Within DFT (PBE), K3Cl2Br (P-3m1) (+2% biaxial strain in the (0001) plane) is found to have a unit cell dimension a of 5.556 Å, a lattice parameter c of 6.696 Å, a calculated density of 2.487 g cm⁻³, a ⟨d_NN⟩ of 3.285 Å, a minimum distance from Br to its nearest neighbors of 3.348 Å and a maximum first-shell bond length around bromine of 3.419 Å.
WGeSi (Cm) was studied in DFT (LDA), where its unit cell dimension a equals 12.14 Å, its b-axis length equals 4.578 Å, its lattice parameter c equals 4.583 Å, its calculated density equals 11.34 g cm⁻³, its ⟨d_NN⟩ equals 2.593 Å and its interaxial angle β in the conventional cell equals 101.0 degrees.
Within DFT (PBEsol), NbMo (Cmmm) (+1.5% biaxial strain in the (100) plane) is found to have a unit cell dimension a of 3.160 Å, a b-axis length of 4.615 Å, a lattice parameter c of 4.548 Å, a calculated density of 9.455 g cm⁻³, a ⟨d_NN⟩ of 2.769 Å and a minimum distance from Nb to its nearest neighbors of 2.769 Å.
In experiments on LaAlO3 (Pm-3m), a = 3.792 Å (cubic, cubic cell). In experiments on LaAlO3 (pseudocubic perovskite, R-3c), the density is 6.51 g/cm³ (single crystal, 298 K). Within DFT (LDA), cubic LaAlO3 (Pm-3m) is found to have a unit cell dimension a of 3.744 Å, a calculated density of 6.765 g cm⁻³, a ⟨d_NN⟩ of 2.027 Å, a minimum distance from La to its nearest neighbors of 2.648 Å and a maximum first-shell bond length around lanthanum of 2.648 Å.
luzonite Al0.25Ga0.75As (P-43m) was studied in DFT (r2SCAN), where its unit cell dimension a equals 5.670 Å, its calculated density equals 4.881 g cm⁻³ and its ⟨d_NN⟩ equals 2.454 Å.
Within DFT (PBEsol), Ti2WCu3 (P3m1) (at 15 GPa) is found to have a unit cell dimension a of 2.615 Å, a lattice parameter c of 13.06 Å, a calculated density of 10.10 g cm⁻³, a ⟨d_NN⟩ of 2.570 Å and a mean distance between the tungsten site and the 12 closest atoms of 2.681 Å.
Within PBE+U, SrVCr2O7 (strontium vanadium chromium oxide) (Pmmn) is found to have a unit cell dimension a of 5.415 Å, a b-axis length of 10.61 Å and a lattice parameter c of 5.504 Å.
Within DFT (PBE), In3GaSbAs3 (R3m) is found to have a unit cell dimension a of 4.385 Å, a lattice parameter c of 42.87 Å, a calculated density of 5.309 g cm⁻³, a ⟨d_NN⟩ of 2.634 Å, a minimum distance from As to its nearest neighbors of 2.492 Å and a maximum first-shell bond length around arsenic of 2.684 Å.
Within DFT (PBE), intermetallic Ag3Cu3Sn2 (Pm) is found to have a unit cell dimension a of 5.085 Å, a b-axis length of 4.616 Å, a lattice parameter c of 5.827 Å, a calculated density of 9.128 g cm⁻³, a ⟨d_NN⟩ of 2.789 Å and an interaxial angle β in the conventional cell of 91.15 degrees.
When TaNi3 (Pmmn) is measured, a = 4.25, b = 5.114, c = 4.542 Å (diffraction, on the paper's own axes). Within DFT (PBE), intermetallic TaNi3 (Pmmn) (uniaxial strain ε = +1% along [001]) is found to have a unit cell dimension a of 4.236 Å, a b-axis length of 5.100 Å, a lattice parameter c of 4.598 Å, a calculated density of 11.94 g cm⁻³, a ⟨d_NN⟩ of 2.544 Å and a minimum distance from Ta to its nearest neighbors of 2.554 Å.
In6Ga2Te3Se5 (Pm) ((001) in-plane biaxial strain of -1%) was studied in r2SCAN+D3(BJ), where its unit cell dimension a equals 6.982 Å, its b-axis length equals 4.020 Å, its lattice parameter c equals 17.29 Å, its calculated density equals 5.495 g cm⁻³, its ⟨d_NN⟩ equals 2.623 Å and its minimum distance from Ga to its nearest neighbors equals 2.490 Å.
Within DFT (PBEsol), a 2D slab of TbLaTe6 (terbium lanthanum telluride) is found to have a unit cell dimension a of 4.327 Å, a ⟨d_NN⟩ of 3.122 Å, a thickness between the outermost atoms of 9.180 Å, a minimum distance from Te to its nearest neighbors of 3.060 Å and a maximum first-shell bond length around tellurium of 3.356 Å.
In experiments on TiB (Pnma), a = 6.14, b = 3.06, c = 4.57 Å (polycrystal, Debye-Scherrer X-ray powder diffraction, on the paper's own axes). In experiments on unstrained TiB (Pnma), the density is 4.5 g/cm³. FeB-type titanium monoboride ((001) in-plane biaxial strain of -0.8%) was studied in DFT (PBEsol), where its unit cell dimension a equals 6.012 Å, its b-axis length equals 3.010 Å, its lattice parameter c equals 4.543 Å, its calculated density equals 4.741 g cm⁻³, its ⟨d_NN⟩ equals 2.055 Å and its minimum distance from Ti to its nearest neighbors equals 2.318 Å.
Ag3LiS2 (silver lithium sulfide) (Ibam) (uniaxial strain ε = +0.75% along [100]) was studied in DFT (PBEsol), where its unit cell dimension a equals 6.842 Å, its b-axis length equals 11.78 Å, its lattice parameter c equals 6.180 Å, its calculated density equals 5.265 g cm⁻³, its ⟨d_NN⟩ equals 2.354 Å and its minimum distance from Li to its nearest neighbors equals 2.419 Å.
Within DFT (PBE), Sn3GeSi2N8 (Pm) is found to have a unit cell dimension a of 8.318 Å, a b-axis length of 3.204 Å, a lattice parameter c of 8.349 Å, a calculated density of 5.120 g cm⁻³, a ⟨d_NN⟩ of 1.855 Å and an interaxial angle β in the conventional cell of 119.5 degrees.
Within DFT (PBEsol), OsSnO (osmium tin oxide) (Pmn21) is found to have a unit cell dimension a of 2.893 Å, a b-axis length of 5.132 Å, a lattice parameter c of 6.284 Å, a calculated density of 11.56 g cm⁻³, a ⟨d_NN⟩ of 2.111 Å and a minimum distance from O to its nearest neighbors of 2.057 Å.
Measurements on CuMnAs (P4/nmm) find a = 3.82, c = 6.318 Å (film, X-ray diffraction). Within DFT (PBE), tetragonal CuMnAs (P4/nmm) ((001) in-plane biaxial strain of -3%) is found to have a unit cell dimension a of 3.573 Å, a lattice parameter c of 6.556 Å, a calculated density of 7.673 g cm⁻³, a ⟨d_NN⟩ of 2.454 Å, a minimum distance from Mn to its nearest neighbors of 2.417 Å and a maximum first-shell bond length around manganese of 2.930 Å.
Within DFT (PBE), LaOH (Fddd) is found to have a unit cell dimension a of 7.664 Å, a b-axis length of 9.518 Å, a lattice parameter c of 11.56 Å, a calculated density of 4.914 g cm⁻³, a ⟨d_NN⟩ of 2.410 Å and a minimum distance from H to its nearest neighbors of 2.410 Å.
Within DFT (PBE), In2GaSb3 (indium gallium antimonide) (P3m1) is found to have a unit cell dimension a of 4.602 Å, a lattice parameter c of 11.25 Å, a calculated density of 5.348 g cm⁻³ and a ⟨d_NN⟩ of 2.784 Å.
Within DFT (PBEsol), CoNiSi4 (cobalt nickel silicide) (P4/mmm) ((001) in-plane biaxial strain of -1%) is found to have a unit cell dimension a of 3.730 Å, a lattice parameter c of 5.402 Å, a calculated density of 5.080 g cm⁻³, a ⟨d_NN⟩ of 2.293 Å, a minimum distance from Co to its nearest neighbors of 2.289 Å and a maximum first-shell bond length around cobalt of 2.289 Å.
ordered In0.25Ga0.75Sb (R3m) (at 2 GPa) was studied in DFT (PBE), where its unit cell dimension a equals 4.407 Å, its lattice parameter c equals 43.22 Å, its calculated density equals 5.557 g cm⁻³, its ⟨d_NN⟩ equals 2.672 Å, its minimum distance from Ga to its nearest neighbors equals 2.648 Å and its maximum first-shell bond length around gallium equals 2.682 Å.
LaFeS3 (lanthanum iron sulfide) (R3m) was studied in DFT (PBE), where its unit cell dimension a equals 6.458 Å, its lattice parameter c equals 8.372 Å, its calculated density equals 4.793 g cm⁻³, its ⟨d_NN⟩ equals 2.395 Å, its minimum distance from Fe to its nearest neighbors equals 2.245 Å and its maximum first-shell bond length around iron equals 2.437 Å.
Fe4Co3 (R3) (at 2.5 GPa) was studied in DFT (PBE), where its unit cell dimension a equals 6.673 Å, its lattice parameter c equals 6.150 Å, its calculated density equals 8.405 g cm⁻³, its ⟨d_NN⟩ equals 2.481 Å, its minimum distance from Fe to its nearest neighbors equals 2.481 Å and its maximum first-shell bond length around iron equals 2.562 Å.
SnGeSTe (R3m) (-1.2% biaxial strain in the (0001) plane) was studied in DFT (PBEsol), where its unit cell dimension a equals 4.063 Å, its lattice parameter c equals 20.81 Å, its calculated density equals 5.878 g cm⁻³, its ⟨d_NN⟩ equals 2.772 Å, its minimum distance from Sn to its nearest neighbors equals 2.729 Å and its maximum first-shell bond length around tin equals 2.729 Å.